{"compound": "BaAg3Sn", "space_group": "#42", "method": "HSEsol", "DOS within ~0.4 eV of EF [states/eV per atom]": 0.328}
{"compound": "Sr2SiO4", "space_group": "#139", "method": "r²SCAN", "lowest zone-center optical phonon frequency (negative if imaginary) [cm^-1]": 149.8, "lattice thermal conductivity at 300 K, averaged over x, y and z [W/mK]": 11.53, "lattice contribution to the thermal conductivity normal to the c axis at 300 K [W/mK]": 12.37, "phonon thermal conductivity along the c-axis at 300 K [W/mK]": 9.840, "mean κ_lat of the monoisotopic crystal at T = 300 K [W/mK]": 11.57}
{"compound": "YAg2Zn2", "space_group": "#139", "system": "biaxial ε∥ = -1.2%, (110) plane", "method": "HSEsol", "computed band gap Eg [eV]": 0.00}
{"compound": "MoCu2", "space_group": "#166", "method": "PBEsol", "DOS within ~0.2 eV of EF [states/eV per atom]": 0.634, "⟨vF⟩ [10⁵ m/s]": 5.861, "direction-averaged Drude plasma frequency [eV]": 7.480, "intraband plasma frequency ωp (E ∥ ab) [eV]": 7.708, "bare c-axis plasma frequency ωp,c [eV]": 7.001, "direction-averaged resistivity scaling figure of merit (ρ0λ) [10⁻¹⁶ Ω m²]": 6.413}
{"compound": "SrMg2TeO6", "space_group": "#148", "system": "at 5 GPa", "method": "HSE06", "computed lowest direct band-gap energy E_dir [eV]": 5.653}
{"compound": "Ni2Cu3", "space_group": "#12", "method": "PBEsol", "electron-phonon resistivity at 300 K [uOhm cm]": 3.4}
{"compound": "BeAl2Se4", "space_group": "#82", "method": "PET-OMat-S (machine-learned potential)", "bulk modulus K [GPa]": 45}
{"compound": "Mg2Sb2O7", "space_group": "#12", "method": "LDA", "ΔHf [eV per atom]": -1.97}
{"compound": "YAgSeS", "space_group": "#8", "method": "MVS", "reciprocal of the direction-averaged inverse hole effective mass [m₀]": 0.485}
{"compound": "In2Ga2SSe3", "space_group": "#6", "method": "PET-OMat-S+D3(BJ) (machine-learned potential)", "ΔHf [eV per atom]": -0.54}
{"compound": "LuNbS4", "space_group": "#88", "method": "r2SCAN+D3(BJ)-ATM", "remark": "doubtful", "reciprocal of the direction-averaged inverse hole effective mass [m₀]": 0.968}
{"compound": "Pb2MgSn2S5", "space_group": "R-3m", "method": "HISS", "computed lowest direct band-gap energy E_dir [eV]": 0.776}
{"compound": "KAlO3", "space_group": "P4mm", "method": "SevenNet-0 (machine-learned potential)", "ΔHf [eV per atom]": -1.66}
{"compound": "cubic MnZrF6", "space_group": "Fm-3m", "system": "+0.5% biaxial strain in the (001) plane", "method": "HSE06+BSE", "lowest direct exciton binding energy [eV]": 1.852, "refractive index at 589 nm including excitonic effects": 1.439}
{"compound": "YPd2Al", "space_group": "#194", "system": "at 9 GPa", "method": "r²SCAN", "relative volume change [%]": -6.637}
{"compound": "AgAlS2", "space_group": "P3m1", "system": "-2.4% biaxial strain in the (11-20) plane, other dimensions held", "method": "HSE06", "computed band gap Eg [eV]": 2.81, "expt.": "AgAlS2 (I-42d): band gap 3.19 eV (the energy of the direct band-edge exciton, at 300 K, by thermoreflectance spectroscopy, on a single crystal)"}
{"compound": "BaVF6", "space_group": "#166", "method": "r2SCAN-L", "remark": "doubtful", "electron effective mass m* [m₀]": 8.22}
{"compound": "LiTlSSe", "space_group": "#24", "method": "r²SCAN", "ε(0)": 11.8}
{"compound": "PbZnO2", "space_group": "Pnma", "system": "at 8 GPa", "method": "B3LYP", "remark": "without LO-TO splitting", "maximum zone-center phonon frequency (no LO-TO splitting) [cm^-1]": 589}
{"compound": "Li2TlAs", "space_group": "Fm-3m", "method": "PBEsol", "isotropic shear modulus μ (Hill approximation) [GPa]": 24.42, "aggregate Young's modulus Y (VRH) [GPa]": 61.45, "c11 [GPa]": 92.61, "c12 [GPa]": 17.26, "c44 [GPa]": 18.14, "ν (Hill average)": 0.258}
{"compound": "LuPdAs", "space_group": "#62", "method": "PBEsol", "S-wave velocity of the polycrystalline material [km/s]": 2.375, "ΘD (elastic) [K]": 302.2}
{"compound": "Hf3S2Se2Te2", "space_group": "#156", "system": "biaxial ε∥ = -2.25%, (0001) plane", "method": "rVV10", "remark": "without LO-TO splitting", "maximum zone-center phonon frequency (no LO-TO splitting) [cm^-1]": 292}
{"compound": "Ba3BPO3", "space_group": "#194", "method": "MS-PBEl", "ΔHf [eV per atom]": -2.29}
{"compound": "Sr2RhAl", "space_group": "#160", "method": "PBEsol", "DOS within ~0.2 eV of EF [states/eV per atom]": 0.706, "⟨vF⟩ [10⁵ m/s]": 3.761, "isotropic shear modulus μ (Hill approximation) [GPa]": 8.47, "aggregate Young's modulus Y (VRH) [GPa]": 23.01, "c11 [GPa]": 59.31, "c12 [GPa]": 38.81}